Within MACE-MPA-0 (machine-learned potential), BaPbGe2O6 [P4/mmm] is found to have an atomic volume of 12.3 Å³ per atom.
FeSi [Fm-3m, No. 225] was studied in LDA (remark: not the ground state; doubtful), where its atomic volume equals 12.0 Å³ per atom.
ordered Hf<sub>0.25</sub>Ti<sub>0.75</sub>Si [Pmc2<sub>1</sub>, No. 26] was studied in LDA, where its atomic volume equals 14.8 Å³ per atom.
Within PBE, In [I4<sub>1</sub>/amd, No. 141] is found to have an atomic volume of 29.0 Å³ per atom. As measured, In (I4/mmm) has a volume of 25.49 Å³/atom (diffraction).
BiAsO4 [I-4] was studied in PBEsol, where its atomic volume equals 23.7 Å³ per atom. In the lab, BiAsO4 (P21/c) shows a volume of 13.35 Å³/atom (diffraction).
As<sub>2</sub>CaV<sub>2</sub> [P-3m1, No. 164] (+1.5% biaxial strain in the (0001) plane) was studied in PBE, where its atomic volume equals 20.1 Å³ per atom.
Within SevenNet-0 (machine-learned potential), Ca<sub>3</sub>N<sub>4</sub>SrZn<sub>2</sub> [Amm2, No. 38] is found to have an atomic volume of 17.2 Å³ per atom.
CoP<sub>2</sub>Zr [P4/nmm, No. 129] (+3% uniaxial strain along [001]) was studied in PBE, where its atomic volume equals 14.6 Å³ per atom.
O<sub>2</sub>Si [C2/c, No. 15] (+3% uniaxial strain along [001]) was studied in PBE, where its atomic volume equals 16.1 Å³ per atom. In experiments on unstrained O2Si (C2/c), the volume is 17.22 Å³/atom (diffraction).
Within PET-MAD-S 1.6+D3(BJ) (machine-learned potential), WMo3S2Se6 [Cm] (-4.5% biaxial strain in the (100) plane) is found to have an atomic volume of 18.7 Å³ per atom.
Within rev-vdW-DF2, CdGe<sub>2</sub>SiTe<sub>5</sub> [P3m1, No. 156] (-1.6% biaxial strain in the (0001) plane) is found to have an atomic volume of 27.0 Å³ per atom.
Within LDA, Na2HgO2 [I4/mmm] is found to have an atomic volume of 14.2 Å³ per atom. Experimentally, it has a volume of 15.58 Å³/atom (diffraction).